Simulation summary

PET-MAD-S 1.6+D3(BJ) (machine-learned potential) run on InGa5P3Sb3 [P3m1] (remark: without LO-TO splitting) finished: ω_max(Γ) = 367 1/cm
MACE-MPA-0 (machine-learned potential) run on NbAu5 [Cmmm], ε_[001] = -1.6%, uniaxial (remark: doubtful: it relaxed to a cell whose proportions differ from the given one's by over 8%; without LO-TO splitting) finished: ω_max(Γ) = 146 1/cm
HSE run on NiPtAl2 [P4/mmm], ε_[001] = +1.6%, uniaxial (remark: without LO-TO splitting) finished: ω_max(Γ) = 341 1/cm
HSE06+D3 run on BiSI [P21/m], on the lattice of BiSBr (remark: without LO-TO splitting) finished: ω_max(Γ) = 269 1/cm [observed: BiSI (Pnma): highest zone-centre phonon = 284 cm⁻¹ (film, Raman)]
GGA-PBEsol run on PbCd3S4 [Cm], +3% biaxial strain in the (100) plane (remark: without LO-TO splitting) finished: ω_max(Γ) = 297 1/cm
PET-OMAD-S (machine-learned potential) run on HfTaB4 [P6/mmm] (remark: without LO-TO splitting) finished: ω_max(Γ) = 768 1/cm
HSE06+D3 run on Al2S2IBr [Cm] (remark: without LO-TO splitting) finished: ω_max(Γ) = 499 1/cm
MACE-MPA-0 (machine-learned potential) run on CdAl4P4Se [R3m] (remark: without LO-TO splitting) finished: ω_max(Γ) = 427 1/cm